With BLYP, we obtain for scheelite-type hafnium silicate a cell volume per atom of 10.2 Å^3/atom. Experiment gives HfSiO4 (I41/amd) a volume of 10.73 Å³/atom (diffraction).